DFT results

Within PET-OMat-S (machine-learned potential), Pd2Au3 (space group #12) is found to have a shear modulus (VRH average) of 31.95 GPa and a VRH-averaged elastic modulus E of 89.48 GPa.

Ga2Al2Sb3P (space group #156) was studied in PET-OMAD-S (machine-learned potential), where its shear modulus (VRH average) equals 28.63 GPa, its VRH-averaged elastic modulus E equals 73.26 GPa, its c11 equals 95.20 GPa, its c12 equals 39.81 GPa, its c13 equals 28.13 GPa and its c33 equals 115.7 GPa.

K4Zn3CdO6 (space group #1) was studied in MACE-MPA-0 (machine-learned potential), where its shear modulus (VRH average) equals 24.27 GPa, its VRH-averaged elastic modulus E equals 63.92 GPa, its largest normal-mode wavenumber at the simulation cell's Brillouin-zone center equals 541.7 cm-1, its alloy formation enthalpy from the P21/c parent compounds K2Cd2O3 and K2Zn2O3 equals 2.579 meV per atom, its ν_VRH equals 0.317 and its longitudinal acoustic velocity (polycrystalline average) equals 4.752 km/s.

Within PET-OMAD-S (machine-learned potential), Ta3Nb2VN6 (space group #157) is found to have a shear modulus (VRH average) of 164.1 GPa, a VRH-averaged elastic modulus E of 413.2 GPa, a c11 of 465.7 GPa, a c12 of 211.4 GPa, a c13 of 154.1 GPa and a c33 of 603.9 GPa.

Within PET-OMat-S (machine-learned potential), In2Ga3P2As3 (space group #8) is found to have a shear modulus (VRH average) of 34.84 GPa, a VRH-averaged elastic modulus E of 87.26 GPa, a largest normal-mode wavenumber at the simulation cell's Brillouin-zone center of 336.9 cm-1, an alloy formation enthalpy from the Imm2 parent compounds Ga5P2As3 and In5P2As3 of 13.16 meV per atom, a ν_VRH of 0.252 and a HV (empirical estimate) of 5.261 GPa.

BiSbSeTe2 (space group #12) was studied in PET-OMat-S+D3(BJ) (machine-learned potential), where its shear modulus (VRH average) equals 17.87 GPa and its VRH-averaged elastic modulus E equals 45.82 GPa.

c-BAs was studied in PET-OMat-S (machine-learned potential), where its shear modulus (VRH average) equals 119.2 GPa, its VRH-averaged elastic modulus E equals 272.6 GPa, its c11 equals 257.4 GPa, its c12 equals 62.63 GPa, its c44 equals 136.4 GPa and its ν_VRH equals 0.144. As measured, it has a shear modulus of 128 GPa (zinc blende, single crystal, from measured elastic constants), a Young's modulus of 388 GPa (cubic, single crystal), a C11 of 291 GPa (single crystal, 295 K, picosecond interferometry), a C12 of 79.5 GPa (cubic, single crystal, 298 K), a C44 of 149 GPa (zinc blende, single crystal, 300 K, picosecond ultrasonics with literature bulk modulus) and a Poisson's ratio of 0.22 (cubic).

Within PET-MAD-S 1.6 (machine-learned potential), LaSeBr (space group #62) is found to have a shear modulus (VRH average) of 17.39 GPa and a VRH-averaged elastic modulus E of 46.13 GPa.

Within PET-OMat-S (machine-learned potential), Sn5Si2Ge3 (space group #160) is found to have a shear modulus (VRH average) of 24.97 GPa, a VRH-averaged elastic modulus E of 63.07 GPa, a c11 of 76.03 GPa, a c12 of 26.15 GPa, a c13 of 25.86 GPa and a c33 of 92.30 GPa.

Within PET-OMat-S (machine-learned potential), A15 Nb3Ir is found to have a shear modulus (VRH average) of 108.0 GPa, a VRH-averaged elastic modulus E of 277.6 GPa, a c11 of 422.6 GPa, a c12 of 111.8 GPa, a c44 of 84.34 GPa and a ν_VRH of 0.285.

SiGe3C4 (space group #215) was studied in GFN1-xTB (tight binding), where its shear modulus (VRH average) equals 116.1 GPa, its VRH-averaged elastic modulus E equals 284.7 GPa, its alloy formation enthalpy from the F-43m parent compounds SiC and GeC equals -57.53 meV per atom, its ν_VRH equals 0.226, its HV (empirical estimate) equals 17.53 GPa and its longitudinal acoustic velocity (polycrystalline average) equals 8.054 km/s.

Within PET-MAD-S 1.6 (machine-learned potential), SnSi3C2Ge2 (space group #6) is found to have a shear modulus (VRH average) of 63.60 GPa, a VRH-averaged elastic modulus E of 160.1 GPa, a ν_VRH of 0.259, a HV (empirical estimate) of 9.603 GPa, a longitudinal acoustic velocity (polycrystalline average) of 6.436 km/s and an aggregate shear-wave velocity VS of 3.673 km/s.

Within EAM (force field), Fe5Ni (space group #65) is found to have a shear modulus (VRH average) of 57.95 GPa and a VRH-averaged elastic modulus E of 157.2 GPa.

Fe2PdCo3Ni3 (space group P31m) was studied in EAM (force field), where its shear modulus (VRH average) equals 55.19 GPa, its VRH-averaged elastic modulus E equals 148.2 GPa, its largest normal-mode wavenumber at the simulation cell's Brillouin-zone center equals 264.3 cm-1 and its alloy formation enthalpy from the P3m1 parent compounds FeCoNi and PdCoNi equals -13.21 meV per atom.

Within PET-OMat-S (machine-learned potential), Ni6Al2In7 (space group #146) is found to have a shear modulus (VRH average) of 49.21 GPa, a VRH-averaged elastic modulus E of 126.8 GPa, a largest normal-mode wavenumber at the simulation cell's Brillouin-zone center of 294.1 cm-1, an alloy formation enthalpy from the P-3m1 parent compounds Ni2In3 and Ni2Al3 of 44.20 meV per atom, a ν_VRH of 0.289 and a longitudinal acoustic velocity (polycrystalline average) of 4.620 km/s.

Within PET-MAD-S 1.6 (machine-learned potential), InAl2Ga3N6 (space group #6) is found to have a shear modulus (VRH average) of 105.0 GPa, a VRH-averaged elastic modulus E of 265.7 GPa, a largest normal-mode wavenumber at the simulation cell's Brillouin-zone center of 763.9 cm-1, an alloy formation enthalpy from the Pm parent compounds InGa5N6 and InAl5N6 of -3.961 meV per atom, a ν_VRH of 0.265 and a HV (empirical estimate) of 15.86 GPa.

cubic perovskite CaSnO3 (space group Pm-3m) was studied in vdW-DF2, where its shear modulus (VRH average) equals 76.04 GPa, its VRH-averaged elastic modulus E equals 189.9 GPa, its c11 equals 254.9 GPa, its c12 equals 61.18 GPa, its c44 equals 64.63 GPa and its ν_VRH equals 0.248. As measured, CaSnO3 (Pnma) has a shear modulus of 88 GPa (powder, ultrasonic interferometry).

Within PBEsol, LaY2AlO6 (space group #146) is found to have a shear modulus (VRH average) of 54.55 GPa, a VRH-averaged elastic modulus E of 145.8 GPa, a c11 of 263.3 GPa and a c12 of 144.2 GPa.

Within MEAM (force field), PdNi2 (space group #164) is found to have a shear modulus (VRH average) of 72.11 GPa, a VRH-averaged elastic modulus E of 191.7 GPa, a c11 of 308.6 GPa, a c12 of 142.2 GPa, a c13 of 118.2 GPa and a c33 of 311.1 GPa.

Within MACE-MPA-0 (machine-learned potential), Na3Cl2Br (space group #187) is found to have a shear modulus (VRH average) of 7.72 GPa, a VRH-averaged elastic modulus E of 20.55 GPa, a c11 of 35.71 GPa, a c12 of 13.86 GPa, a c13 of 6.93 GPa and a c33 of 57.43 GPa.

Within PET-MAD-S 1.6 (machine-learned potential), Y2AlSnGe2 (space group #12) is found to have a shear modulus (VRH average) of 40.69 GPa, a VRH-averaged elastic modulus E of 103.0 GPa, a ν_VRH of 0.265, a longitudinal acoustic velocity (polycrystalline average) of 4.640 km/s, an aggregate shear-wave velocity VS of 2.622 km/s and a Debye temperature derived from elastic moduli of 310.3 K.

Within MACE-MPA-0 (machine-learned potential), Fe3CoPtNi (space group #38) is found to have a shear modulus (VRH average) of 70.19 GPa, a VRH-averaged elastic modulus E of 186.1 GPa, a ν_VRH of 0.325, a longitudinal acoustic velocity (polycrystalline average) of 5.034 km/s, an aggregate shear-wave velocity VS of 2.561 km/s and a Debye temperature derived from elastic moduli of 369.0 K.

SrCa2La (space group P4/mmm) was studied in PET-OMAD-S (machine-learned potential), where its shear modulus (VRH average) equals 13.84 GPa, its VRH-averaged elastic modulus E equals 33.08 GPa and its alloy formation enthalpy from the Pm-3m parent compounds SrCa and CaLa equals 46.90 meV per atom.

In (space group #139) was studied in PET-OMAD-S (machine-learned potential) (remark: doubtful), where its shear modulus (VRH average) equals 5.58 GPa, its VRH-averaged elastic modulus E equals 16.02 GPa, its c11 equals 55.00 GPa, its c12 equals 28.62 GPa, its c13 equals 41.47 GPa and its c33 equals 45.65 GPa. In the lab, it shows a shear modulus of 3.73 GPa (face-centred tetragonal), a Young's modulus of 10.8 GPa (in tension), a C11 of 45.1 GPa (tetragonal, In type), a C12 of 40 GPa (single crystal), a C13 of 41.51 GPa (bct, single crystal, 300 K) and a C33 of 44.3 GPa (tetragonal, single crystal, 300 K, adiabatic).